Computed values

In experiments on Mn2Ti (P63/mmc), the volume is 13.38 Å³/atom (diffraction). According to RPBE, Mn$_2$Ti Laves phase has an average volume per atom of 12.9 A^3/atom.
At the PET-OMat-S (machine-learned potential) level, ordered Ge$_{1.5}$Sn$_{1.5}$N$_4$ [C2] shows an average volume per atom of 13.5 A^3/atom.
According to r2SCAN, O$_3$PtZn [Cmcm] (pressure: 2 GPa) has an average volume per atom of 10.2 A^3/atom.
At the r2SCAN level, GeVZn$_2$ [P4/mmm] (remark: doubtful) shows an average volume per atom of 14.4 A^3/atom.
Experimentally, CTi (Fm-3m) has a volume of 10.13 Å³/atom (diffraction). According to GFN1-xTB (tight binding), B1 CTi has an average volume per atom of 9.8 A^3/atom.
At the PBEsol level, CSi$_7$ [P3m1] (pressure: 6 GPa) shows an average volume per atom of 16.5 A^3/atom.
Measurements on MoO2 (P42/mnm) find a volume of 11.02 Å³/atom (diffraction). At the r2SCAN+D3(BJ) level, rutile MoO2 [P42/mnm] shows an average volume per atom of 11.4 A^3/atom.
According to MACE-MPA-0+D3(BJ) (machine-learned potential), SnZn5S6 [P3m1] has an average volume per atom of 21.1 A^3/atom.
According to LDA, CoFeNi$_2$ [Pmm2] (+1% axial strain in the [001] direction) has an average volume per atom of 10.2 A^3/atom.
Experiment gives Re2Sc (P63/mmc) a volume of 17.23 Å³/atom (diffraction). According to PBE, Re$_2$Sc [P6$_3$/mmc] has an average volume per atom of 17.3 A^3/atom.
According to PBE+U, Cd$_3$LiO$_{12}$V$_4$ [R$\bar{3}$] has an average volume per atom of 11.1 A^3/atom.
According to PBE+D3(BJ), HfS$_4$Sn [C2/m] has an average volume per atom of 22.3 A^3/atom.
According to LDA, N$_8$Sc$_7$Y [P4/mmm] has an average volume per atom of 11.3 A^3/atom.
According to MACE-MPA-0 (machine-learned potential), B$_8$CrFe [P2/m] (+1.5% axial strain in the [100] direction) has an average volume per atom of 7.4 A^3/atom.
According to MACE-MPA-0 (machine-learned potential), BiHf$_2$KO$_6$ [Pmm2] has an average volume per atom of 14.5 A^3/atom.
At the optB88-vdW level, ordered NbTe$_{0.5}$Se$_{0.5}$ [P3m1] shows an average volume per atom of 21.9 A^3/atom.